{"formula": "Ga2AlAsSb2", "sg": "I-4m2", "xc": "GGA-PBEsol", "lattice constant a [Å]": 5.337, "unit-cell parameter c [Å]": 9.000, "calculated density [g cm⁻³]": 6.282, "mean distance to the closest neighbouring atom [Å]": 2.747, "minimum nearest-neighbour distance [Å]": 2.736}
{"formula": "iron monoantimonide (FeSb)", "sg": "P6₃/mmc, No. 194", "experiment": "a = 4.06, c = 5.13 Å (NiAs type), density = 8.05 g/cm³ (hexagonal, X-ray diffraction)", "xc": "GGA-PBE", "lattice constant a [Å]": 4.045, "unit-cell parameter c [Å]": 5.004, "calculated density [g cm⁻³]": 8.317, "mean distance to the closest neighbouring atom [Å]": 2.576, "minimum nearest-neighbour distance [Å]": 2.502}
{"formula": "SnGe₄Si", "sg": "P3m1, No. 156", "case": "Al-on-Si substitution, substitution level 1/4", "xc": "GGA-PBE", "lattice constant a [Å]": 4.145, "unit-cell parameter c [Å]": 10.23, "avg. dopant–NN distance (4 neighbors) [Å]": 2.507, "relative change in mean atomic volume [%]": 0.398}
{"formula": "ScAlO3", "sg": "R3c", "experiment": "ScAlO3 (perovskite, Pnma): density = 4.28 g/cm³", "xc": "GGA-PBE", "lattice constant a [Å]": 5.110, "unit-cell parameter c [Å]": 13.36, "calculated density [g cm⁻³]": 3.957, "mean distance to the closest neighbouring atom [Å]": 1.929, "minimum nearest-neighbour distance [Å]": 1.893}
{"formula": "Mg₃ZnS₄", "sg": "Pm-3m, No. 221", "xc": "GGA-PBE", "lattice constant a [Å]": 5.195}
{"formula": "rutile ruthenium dioxide", "case": "Cl-on-O substitution, doped with 25% chlorine", "xc": "GGA-PBEsol", "lattice constant a [Å]": 4.809, "unit-cell parameter c [Å]": 3.138, "avg. dopant–NN distance (3 neighbors) [Å]": 2.347, "relative change in mean atomic volume [%]": 16.37}
{"formula": "GeSb2Se2Te2", "case": "Bi substituting for Te (site 1 of 2) in a sheet, 1 in 8", "xc": "rVV10", "lattice constant a [Å]": 4.174, "separation of the outermost nuclei along the surface normal [Å]": 11.07, "avg. dopant–NN distance (3 neighbors) [Å]": 3.032, "change in the in-plane area per atom [%]": -0.285}
{"formula": "MgAl₂", "sg": "P-3m1, No. 164", "xc": "DFT-LDA", "lattice constant a [Å]": 2.941, "unit-cell parameter c [Å]": 7.091}
{"formula": "Zr2Rh", "sg": "I4/mcm", "case": "Ni substituting for Rh, 1 in 8", "xc": "r²SCAN", "lattice constant a [Å]": 6.498, "unit-cell parameter c [Å]": 5.581, "avg. dopant–NN distance (10 neighbors) [Å]": 2.760, "relative change in mean atomic volume [%]": -1.106}
{"formula": "PtTe", "sg": "R-3m, No. 166", "case": "Bi-on-Pt substitution, substitution level 1/14", "xc": "GGA-PBEsol", "lattice constant a [Å]": 4.007, "unit-cell parameter c [Å]": 19.77, "avg. dopant–NN distance (6 neighbors) [Å]": 2.922, "relative change in mean atomic volume [%]": 1.859}
{"formula": "BiSb₃Te₆", "case": "P-on-Te substitution (site 5 of 6) in a sheet, substitution level 1/12", "xc": "GGA-PBEsol", "lattice constant a [Å]": 4.200, "lattice constant b [Å]": 7.286, "separation of the outermost nuclei along the surface normal [Å]": 7.513, "avg. dopant–NN distance (3 neighbors) [Å]": 2.676, "change in the in-plane area per atom [%]": -2.730}
{"formula": "triiron aluminide (Fe₃Al)", "sg": "Fm-3m, No. 225", "case": "Mo-on-Fe substitution (next to 8 Fe), substitution level 1/24", "xc": "GGA-PBE", "remark": "doubtful", "lattice constant a [Å]": 5.747, "avg. dopant–NN distance (8 neighbors) [Å]": 2.508, "relative change in mean atomic volume [%]": 0.475}
{"formula": "Fe₂CoNi", "sg": "Pmmm, No. 47", "case": "Ru-on-Co substitution, doped with 25% ruthenium", "xc": "GGA-PBEsol", "lattice constant a [Å]": 2.474, "lattice constant b [Å]": 3.513, "unit-cell parameter c [Å]": 4.958, "avg. dopant–NN distance (12 neighbors) [Å]": 2.497, "relative change in mean atomic volume [%]": 0.041}
{"formula": "Cd₂HgS₃", "sg": "P3m1, No. 156", "xc": "GGA-PBEsol", "lattice constant a [Å]": 4.143, "unit-cell parameter c [Å]": 20.22}
{"formula": "Ge7Si3", "sg": "R3m", "xc": "GGA-PBE", "lattice constant a [Å]": 4.004, "unit-cell parameter c [Å]": 49.01}
{"formula": "Cd₂P₃Cl", "sg": "C2/c, No. 15", "experiment": "a = 7.988, b = 8.988, c = 7.555 Å (on the paper's own axes)", "xc": "GGA-PBE", "lattice constant a [Å]": 8.104, "lattice constant b [Å]": 9.141, "unit-cell parameter c [Å]": 7.657, "calculated density [g cm⁻³]": 4.206, "mean distance to the closest neighbouring atom [Å]": 2.412, "interaxial angle β in the conventional cell [degrees]": 100.5}
{"formula": "InGa₃Se₃S", "sg": "P3m1, No. 156", "case": "Hg-on-Ga substitution (next to 1 Ga and 3 Se), doped with 16.7% mercury", "xc": "PBE+D3(BJ)", "lattice constant a [Å]": 3.784, "avg. dopant–NN distance (4 neighbors) [Å]": 2.679, "relative change in mean atomic volume [%]": 0.035}
{"formula": "InGaNSb", "sg": "P3m1, No. 156", "case": "Sn-on-Ga substitution, doped with 11.1% tin", "xc": "GGA-PBEsol", "lattice constant a [Å]": 3.901, "unit-cell parameter c [Å]": 6.624, "average distance from the dopant atom to the nearest neighboring atom [Å]": 2.122, "relative change in mean atomic volume [%]": 1.864}
{"formula": "SnGeSSe", "sg": "Pm", "xc": "r²SCAN+rVV10", "lattice constant a [Å]": 4.515, "lattice constant b [Å]": 3.875, "unit-cell parameter c [Å]": 11.12}
{"formula": "CsKF₂", "sg": "P4/mmm, No. 123", "xc": "GGA-PBE", "lattice constant a [Å]": 4.135, "unit-cell parameter c [Å]": 5.823}
{"formula": "C40 tantalum disilicide", "case": "Ge-on-Si substitution, doped with 5.56% germanium", "xc": "GGA-PBEsol", "lattice constant a [Å]": 4.772, "unit-cell parameter c [Å]": 6.570, "avg. dopant–NN distance (14 neighbors) [Å]": 2.858, "relative change in mean atomic volume [%]": 0.574}
{"formula": "KCoMnAs2", "sg": "I-4m2", "xc": "GGA-PBEsol", "lattice constant a [Å]": 3.775, "unit-cell parameter c [Å]": 13.60, "calculated density [g cm⁻³]": 5.188, "mean distance to the closest neighbouring atom [Å]": 2.534, "minimum nearest-neighbour distance [Å]": 2.327}
{"formula": "Sc4C3N", "sg": "Pm-3m", "xc": "GGA-PBEsol", "lattice constant a [Å]": 4.597}
{"formula": "Ta₂V", "sg": "I4/mmm, No. 139", "xc": "GGA-PBEsol", "lattice constant a [Å]": 3.169, "unit-cell parameter c [Å]": 9.637}